Calculated properties

With LAK, we obtain for tetragonal YSc2InN4 in I-4m2 a CBM effective mass of 0.37 mₑ. With GGA-PBEsol, we obtain for LiAgTaNbO6 in R3 (on the lattice of NaLiTaNbO6) a CBM effective mass of 1.28 mₑ. Calculations on orthorhombic ordered Ba0.5Sr0.5ZrO3 in Pmm2 with r²SCAN yield a CBM effective mass of 0.59 mₑ. Calculations on monoclinic ordered LaGa0.5Al0.5O3 in C2/m (biaxially strained by -1% in the (001) plane) with LDA yield a CBM effective mass of 0.68 mₑ. With LDA (VWN), we obtain for hexagonal KHfAsCl2 in P-6m2 (remark: doubtful) a CBM effective mass of 1.51 mₑ. Calculations on 4H-silicon carbide (biaxially strained by -1.5% in the (10-10) plane) with GFN1-xTB (tight binding) yield a CBM effective mass of 0.54 mₑ. Experimentally, unstrained SiC (4H, P63mc) has an electron mass of 0.4 m_e (per valley with 3 valleys, used for Richardson constant on (0001)). With GGA-PBEsol, we obtain for lonsdaleite (C) in P63/mmc (+2% biaxial strain in the (0001) plane) a CBM effective mass of 0.38 mₑ. In the lab, unstrained C (diamond, Fd-3m) shows an electron mass of 0.386 m_e (single crystal, conductivity, time-resolved cyclotron resonance). Calculations on trigonal Zn5HgTe6 in P3m1 with GGA-PBE yield a CBM effective mass of 0.05 mₑ. With GGA-PBE, we obtain for cubic BaTiO3 in Pm-3m (-1% uniaxial strain along [001]) a CBM effective mass of 0.61 mₑ. Experimentally, BaTiO3 (P4mm) has an electron mass of 6.5 m_e (n-type). Calculations on an isolated sheet of BiSbSeTe2 with RPBE+D3 yield a CBM effective mass of 0.10 mₑ. With GGA-PBE, we obtain for trigonal CaZrMoO6 in P312 a CBM effective mass of 2.01 mₑ. Calculations on LaY5Al2O12 in Cm (+3.38% shear strain between [001] and [010]) with GGA-PBEsol yield a CBM effective mass of 0.50 mₑ. With GGA-PBE, we obtain for rhombohedral MnHfO3 in R3c (remark: not the ground state; doubtful) a CBM effective mass of 2.85 mₑ. Calculations on SnGeSi2O8 in Pmmm with mBJ yield a CBM effective mass of 0.35 mₑ. With PBE+D3(BJ), we obtain for NbS2Cl2 in C2/m (-3.6% uniaxial strain along [001], other dimensions held) (remark: doubtful) a CBM effective mass of 0.88 mₑ. With GGA-PBEsol, we obtain for Hf2SnO6 in P-3m1 (at 5 GPa) a CBM effective mass of 0.61 mₑ. Calculations on monoclinic ordered MgSn0.5Ge0.5N2 in Pc with GGA-PBE yield a CBM effective mass of 0.21 mₑ. With GGA-PBEsol, we obtain for alpha-Si3N4 in P31c (-1.5% uniaxial strain along [0001]) a CBM effective mass of 0.68 mₑ. Measurements on Si3N4 (amorphous) find an electron mass of 0.5 m_e (film, approximate value). With SCAN, we obtain for monoclinic Se3Cl2 in P2_1/c (under uniaxial strain of -1.2% in the [100] direction) a CBM effective mass of 0.85 mₑ. With GGA-PBE, we obtain for tetragonal Bi2O2Se (bismuth oxyselenide) in I4/mmm a CBM effective mass of 0.16 mₑ. In the lab, Bi2O2Se (I4/mmm) shows an electron mass of 0.17 m_e (tetragonal anti-ThCr2Si2 type, single crystal, in the basal plane, Shubnikov-de Haas). With r²SCAN, we obtain for Cs6OCl4 in R-3c (+1% uniaxial strain along [0001]) a CBM effective mass of 0.42 mₑ. Calculations on monoclinic PtPdSe2S2 in P2_1/c (biaxially strained by +1.6% in the (001) plane, cell otherwise fixed) with LDA (remark: doubtful: the k-points may have missed a band edge, or a crossing of bands) yield a CBM effective mass of 0.83 mₑ. With GGA-PBEsol, we obtain for polar orthorhombic zirconium dioxide (biaxially strained by +1% in the (001) plane) (remark: doubtful) a CBM effective mass of 1.89 mₑ. With GGA-PBEsol, we obtain for Na3Cr3GeO8 in P2/m (-2% uniaxial strain along [010]) (remark: doubtful) a CBM effective mass of 2.00 mₑ.